First-principles data

formula & space group & system & functional & volume [Å³ per atom] & expt. \\
\hline
monoclinic ordered Cs$_{0.5}$Li$_{0.5}$F & C2/c, monoclinic & - & r2SCAN & 18 & volume = 17.88 Å³/atom (diffraction) \\
wurtzite InN & - & - & r2SCAN+rVV10 & 15 & volume = 15.39 Å³/atom (diffraction) \\
tetragonal LaNi$_{2}$Sb$_{2}$ & P4/nmm, tetragonal & - & r2SCAN & 20 & - \\
La3GaO6 & R-3 & - & HSE06 & 15 & - \\
TlSbO3 & P-31c & - & vdW-DF3-opt2 & 18 & TlSbO3 (P6322): volume = 17.40 Å³/atom (diffraction) \\
rhombohedral TiWAlB$_{6}$ & R3m, rhombohedral & - & r2SCAN & 8 & - \\
orthorhombic KHgF$_{3}$ & Pmma, orthorhombic & - & r2SCAN & 16 & KHgF3 (Cmmm): volume = 17.15 Å³/atom (diffraction) \\
trigonal Ba$_{2}$La$_{2}$Rh$_{7}$ & P-3m1, trigonal & - & PBE & 23 & - \\
orthorhombic IrBe & Cmcm, orthorhombic & - & PBE & 11 & - \\
cubic InI & Fm-3m, cubic & - & r2SCAN & 42 & InI (Cmcm): volume = 37.20 Å³/atom (diffraction) \\
tetragonal ThRu$_{2}$Si$_{2}$ & I4/mmm, tetragonal & - & r2SCAN+rVV10 & 17 & - \\
Cs2Ag2SnS4 & P2/c & - & r2SCAN & 29 & - \\
tetragonal Be$_{3}$Te$_{2}$Br$_{2}$ & I-42d, tetragonal & - & r2SCAN+rVV10 & 24 & - \\
tetragonal CsAlS$_{2}$ & I-42d, tetragonal & - & r2SCAN+rVV10 & 28 & - \\
orthorhombic RbOH & Pnma, orthorhombic & - & r2SCAN & 16 & - \\
trigonal LiBiMgCl$_{6}$ & P312, trigonal & - & r2SCAN+rVV10 & 24 & - \\
monoclinic Cs$_{2}$CuHS$_{2}$ & P2$_{1}$/m, monoclinic & - & r2SCAN+rVV10 & 31 & - \\
trigonal Hf$_{2}$Hg$_{2}$O & P-3m1, trigonal & - & r2SCAN & 18 & - \\
Dy3Ni2IrZn3 & P-62m & - & r2SCAN & 18 & - \\
orthorhombic KSi$_{3}$P$_{3}$ & Cmc2$_{1}$, orthorhombic & spin-paired calculation & r2SCAN+rVV10 & 24 & - \\
tetragonal TaO(AsO$_{4}$) & P4/n, tetragonal & - & r2SCAN & 12 & - \\
LaScSi & I4/mmm & - & r2SCAN & 26 & - \\
hexagonal HfPt$_{3}$ & P6$_{3}$/mmc, hexagonal & - & r2SCAN & 16 & - \\
rhombohedral ScInO$_{3}$ & R3c, rhombohedral & - & r2SCAN & 12 & - \\
hexagonal BaPd$_{5}$ & P6/mmm, hexagonal & - & r2SCAN & 19 & - \\
NaLaRuSi & P4/nmm & - & r2SCAN+rVV10 & 25 & - \\
Ra2Ir & Fm-3m & - & r2SCAN+rVV10 & 37 & - \\
rhombohedral Ba$_{4}$Ca$_{2}$Al$_{9}$ & R-3m, rhombohedral & - & r2SCAN & 27 & - \\
L12 YPt$_{3}$ & - & - & PBE & 18 & volume = 16.84 Å³/atom (diffraction) \\
monoclinic KSiHS & C2/m, monoclinic & - & r2SCAN+rVV10 & 20 & - \\
Cs3NO4 & Pmmn & - & PBE & 21 & - \\
ThPd2 & Cmcm & - & r2SCAN & 21 & - \\